First-principles data

HSE03 gives a (010)-oriented surface of Pb<sub>4</sub>SnSTe<sub>4</sub> [Cm] (6.9 Å film) a calculated lowest direct band-gap energy E<sub>dir</sub> of 0.524 eV.
HSE06+D3 predicts that a two-dimensional (2D) nanosheet of SbSe<sub>2</sub> [C2/m] (2 layers) has a calculated lowest direct band-gap energy E<sub>dir</sub> of 1.968 eV.
HSE06 hybrid DFT gives a (100)-oriented surface of gallium aluminum nitride GaAl<sub>2</sub>N<sub>3</sub> [C2/m] (12.3 Å film) a calculated lowest direct band-gap energy E<sub>dir</sub> of 3.281 eV. Measurements on GaAl2N3 (alloy, P63mc) find a band gap of 4.87 eV (film, optical transmittance and reflectance).
WC gives Pb5SSe4 [I4/m] a calculated lowest direct band-gap energy E<sub>dir</sub> of 0.373 eV.